Calculations on trigonal HfPt2Se4Te2 in P-3m1 (in the TiPt2Se4Te2 lattice) with r²SCAN+rVV10 yield a min. optical phonon freq. at Γ (imag. as negative) of 25.78 cm⁻¹.
Calculations on rhombohedral MgCd3Pb2O8 in R-3m with PET-OMat-S+D3(BJ) (machine-learned potential) yield a mean atomic volume of 14.3 Å³ per atom.
With DFT (PBEsol), we obtain for hexagonal Ti2WC2Si in P-6m2 a DOS near EF (about ±0.4 eV) of 0.400 states/eV per atom, a Hill-averaged shear modulus GH of 141.8 GPa, a Young's modulus E in the Hill approximation of 352.7 GPa, an elastic constant C11 of 388.9 GPa, an elastic constant C12 of 112.0 GPa and an elastic constant C13 of 173.6 GPa.
Calculations on FeCoSi2 in P4/mmm with MACE-MPA-0 (machine-learned potential) yield an incompressibility of 333 GPa.
Calculations on rhombohedral ScIn3Se6 in R3 with SevenNet-l3i5 (machine-learned potential) yield a mean atomic volume of 26.3 Å³ per atom.
Calculations on Ag2TlBiI4Br2 in P1 (on the lattice of Na2TlBiI4Br2) with DFT (r2SCAN) yield a calculated lowest direct band-gap energy E_dir of 2.452 eV.
Calculations on tetragonal CsSrH2F in P4/mmm (at p = 1.5 GPa) with DFT (r2SCAN) (remark: without LO-TO splitting) yield a top zone-centre optical mode of 1153 cm⁻¹.
In experiments on CaAu2Si2 (I4/mmm), the volume is 18.70 Å³/atom (diffraction). Calculations on tetragonal CaAu2Si2 in I4/mmm with DFT (r2SCAN) yield a mean atomic volume of 18.8 Å³ per atom.
Calculations on tetragonal CrFe2Ni in P4/mmm (at p = 2.5 GPa) with PBEsol+SOC (remark: doubtful) yield a magnetic moment per atom of 0.45 μB per atom.
Calculations on trigonal TiGeS2Se2 in P-3m1 with rVV10 (remark: without LO-TO splitting) yield a top zone-centre optical mode of 333 cm⁻¹.
With PET-OMAD-S (machine-learned potential), we obtain for BaMg2P2 in Fddd a Hill-averaged shear modulus GH of 19.24 GPa, a Young's modulus E in the Hill approximation of 51.18 GPa, a Poisson's ratio (Voigt–Reuss–Hill average) of 0.330, a longitudinal sound velocity vl (polycrystalline) of 4.799 km/s, a shear sound speed (polycrystalline) of 2.416 km/s and a Debye temperature from elastic wave velocities of 275.9 K.
Calculations on tetragonal Cd2GeSiN4 in I-4 with DD-RSH-CAM yield a calculated lowest direct band-gap energy E_dir of 3.318 eV.